Simulation summary

| compound | symmetry | functional | remark | highest optical phonon frequency at Γ [cm^-1] | observed |
|---|---|---|---|---|---|
| rock-salt LaS | Fm-3m | r²SCAN+rVV10 | without LO-TO splitting | 264 | - |
| Cs2Na2IrO4 | C2/m | r2SCAN meta-GGA | without LO-TO splitting | 718 | - |
| BiMgO3 | R-3 | r2SCAN meta-GGA | without LO-TO splitting | 586 | - |
| Ac3O4Br | Cmcm | r2SCAN meta-GGA | has imaginary modes; without LO-TO splitting | 502 | - |
| SrScPO | Pmc21 | r2SCAN meta-GGA | without LO-TO splitting | 594 | - |
| ZrSnSeS3 | Pmn21 | r²SCAN+rVV10 | without LO-TO splitting | 340 | - |
| Heusler Co2TiAl | Fm-3m | r2SCAN meta-GGA | without LO-TO splitting | 364 | - |
| RbPu2F7 | Cmmm | r2SCAN meta-GGA | has imaginary modes; without LO-TO splitting | 481 | - |
| Mn4SnO8 | C2/m | r²SCAN+U | without LO-TO splitting | 674 | - |
| chrysoberyl (BeAl2O4) | - | r2SCAN meta-GGA | without LO-TO splitting | 974 | - |
| inverse perovskite Sr3SbN | - | r²SCAN+rVV10 | without LO-TO splitting | 253 | - |
| Cs2MnTiSe4 | Fddd | r²SCAN+rVV10 | without LO-TO splitting | 366 | - |
| beta-NaGaO2 | - | r2SCAN meta-GGA | without LO-TO splitting | 754 | - |
| BaMg2Sn2O7 | I4/mmm | r2SCAN meta-GGA | without LO-TO splitting | 743 | - |
| Mg2Ti3O8 | C2/m | r2SCAN meta-GGA | without LO-TO splitting | 708 | - |
| Co6GaAl5 | Cmmm | r2SCAN meta-GGA | without LO-TO splitting | 423 | - |
| NpCl4 | I41/amd | r²SCAN+rVV10 | without LO-TO splitting | 319 | - |
| graphite (C) | P63/mmc | r²SCAN+rVV10 | without LO-TO splitting | 1598 | highest zone-centre phonon = 1338 cm⁻¹ (polycrystal, UV Raman) |
| hemimorphite (Zn4Si2O7(OH)2·H2O) | - | r2SCAN meta-GGA | without LO-TO splitting | 3725 | - |
| CaZrO3 | R3c | r2SCAN meta-GGA | without LO-TO splitting | 769 | - |
| Ba2CaBi2CuF14 | C2/c | r2SCAN meta-GGA | has imaginary modes; without LO-TO splitting | 475 | - |
| Li3VF6 | Pna21 | r²SCAN+U | without LO-TO splitting | 626 | - |
| chopinite Mg3(PO4)2 | P21/c | r2SCAN meta-GGA | without LO-TO splitting | 1170 | - |
| GaHfSbO6 | P42nm | r2SCAN meta-GGA | without LO-TO splitting | 810 | - |